First-principles data

r²SCAN+rVV10 run on (0001) Bi14Te13Se8 surface (space group R-3) finished: VBM depth below vacuum = 5.72 eV
r2SCAN run on (010) Mg2GaPN4 surface (space group Pc) finished: VBM depth below vacuum = 4.77 eV
r2SCAN run on (100) spinel MnSc2S4 surface finished: VBM depth below vacuum = 5.97 eV
r2SCAN run on BaSe2S (space group P21), (10-1) surface finished: VBM depth below vacuum = 4.74 eV
r²SCAN+rVV10 run on (130) CsBaI3 surface (space group Cmcm) finished: VBM depth below vacuum = 5.71 eV
r2SCAN run on (100) GeSeS surface (space group P21/c) finished: VBM depth below vacuum = 6.36 eV
r2SCAN run on (100) MgZn2S3 surface (space group Cmc21) finished: VBM depth below vacuum = 6.77 eV
r²SCAN+rVV10 run on (101) In5SnSb3Te surface (space group C2221) finished: VBM depth below vacuum = 4.71 eV
r2SCAN run on (110) beta-Co2SiO4 surface finished: VBM depth below vacuum = 5.44 eV
r2SCAN run on (110) Al2GeO5 surface (space group Pnnm) finished: VBM depth below vacuum = 7.88 eV
r²SCAN+D4 run on (100) alpha-GeSe surface finished: VBM depth below vacuum = 5.01 eV; vs observed: ionisation energy 5.12 eV (orthorhombic layered, (100) face, UPS)
r2SCAN run on keatite (SiO2), (101) face finished: VBM depth below vacuum = 6.96 eV; vs observed: SiO2 (amorphous): ionisation energy 9.4 eV
r²SCAN+rVV10 run on (0001) SrBi2O6 surface (space group P-31m) finished: VBM depth below vacuum = 5.61 eV
r2SCAN run on (131) YSc5N6 surface (space group C2/m) finished: VBM depth below vacuum = 3.55 eV
r²SCAN+rVV10 run on (11-20) 27R-SiC surface finished: VBM depth below vacuum = 5.62 eV; vs observed: SiC (phase not stated): ionisation energy 6.5 eV (approximate value)
r2SCAN run on (10-11) KBS2 surface (space group R-3c) finished: VBM depth below vacuum = 5.38 eV
r2SCAN run on (010) ordered Cd0.25Zn0.75O surface (space group Pmn21) finished: VBM depth below vacuum = 5.58 eV
r²SCAN+rVV10 run on (0001) K4ZnAs2 surface (space group R-3m) finished: VBM depth below vacuum = 2.59 eV
r²SCAN+rVV10 run on (001) AgSeO3 surface (space group C2/m) finished: VBM depth below vacuum = 5.87 eV
r²SCAN+rVV10 run on (100) BiSbO4 surface (space group P21/c) finished: VBM depth below vacuum = 6.59 eV
r²SCAN+rVV10 run on (111) CaYBiSe4 surface (space group P2/m) finished: VBM depth below vacuum = 4.82 eV
r2SCAN run on O3-NaScO2 (space group R-3m), (10-14) surface finished: VBM depth below vacuum = 5.00 eV
r²SCAN+rVV10 run on Ca2TiO4 (space group I4/mmm), (110) surface finished: VBM depth below vacuum = 6.08 eV
r2SCAN run on BaCu2Te2 (space group Pnma), (210) surface finished: VBM depth below vacuum = 4.15 eV
vdW-DF3-opt2 run on (0001) Pb2Bi2Te5 surface (space group P-3m1) finished: VBM depth below vacuum = 5.64 eV
r2SCAN run on (10-1) CuAl(SO4)2 surface (space group C2/m) finished: VBM depth below vacuum = 6.25 eV
r2SCAN run on (110) Ge2ON2 surface (space group Cmc21) finished: VBM depth below vacuum = 6.80 eV
r²SCAN+U run on (21-1) La2FeGaO6 surface (space group P21/c) finished: VBM depth below vacuum = 5.75 eV
r²SCAN+rVV10 run on Y3BiS6 (space group P21/m), (10-1) surface finished: VBM depth below vacuum = 5.70 eV
r²SCAN+rVV10 run on (0001) BiInTe2 surface (space group R-3m) finished: VBM depth below vacuum = 4.28 eV
r2SCAN run on (20-1) Ba2(O2)F2 surface (space group C2/m) finished: VBM depth below vacuum = 4.67 eV
r2SCAN run on LaSbO3 (space group P21/m), (001) surface finished: VBM depth below vacuum = 4.92 eV